Computed values

Task: estimate the PBEsol result for TiPdPb (F-43m).
Answer: bulk modulus 121 GPa

Q: What does rVV10 give for C12H24MnN6O2S4 (P21/c) (at 4 GPa) (remark: doubtful: the cell isn't fully relaxed)?
A: The largest spin moment on one atom is 4.136 μB.

Q: What does MS-B86bl give for Zr2NbSb (P4/mmm)?
A: The volume is 20.9 Å³/atom.

Q: What does PBEsol give for TiMnPdCd (Pmmm) (+1.5% biaxial strain in the (010) plane) (remark: doubtful)?
A: The net moment is 0.31 μB/atom.

Task: estimate the rev-vdW-DF2 result for AlSe2 (P6_3/mmc).
Answer: energy of formation -0.46 eV/atom

Q: What does rev-vdW-DF2 give for TaSe2 (P-6m2)?
A: The density of states within about 0.4 eV of the Fermi level is 0.679 states/eV per atom.

Q: What does PET-OMat-S (machine-learned potential) give for Ni4Ir3RuGe4 (P3m1) (remark: without LO-TO splitting)?
A: The top optical phonon is 282 cm-1.

Task: estimate the HSE06 result for Pt3NiO8 (P-3m1).
Answer: theoretical band gap 2.02 eV

As measured, CoB (Pnma) has a volume of 7.86 Å³/atom (diffraction).
Q: What does TM give for CoB (Pnma)?
A: The volume is 7.5 Å³/atom.

Q: What does LDA give for C12H10Cl2HgN2O4 (P-1)?
A: The mean electron mass is 4.62 m_e.

Q: What does PET-MAD-S 1.6 (machine-learned potential) give for B2Al3NP4 (R3m)?
A: The lowest optical phonon at the zone centre (negative if imaginary) is 92.14 cm⁻¹.

Q: What does PET-OMat-S (machine-learned potential) give for NbGdO4 (C2/c) (+2% strain applied along the [010] axis)?
A: The volume is 13.3 Å³/atom.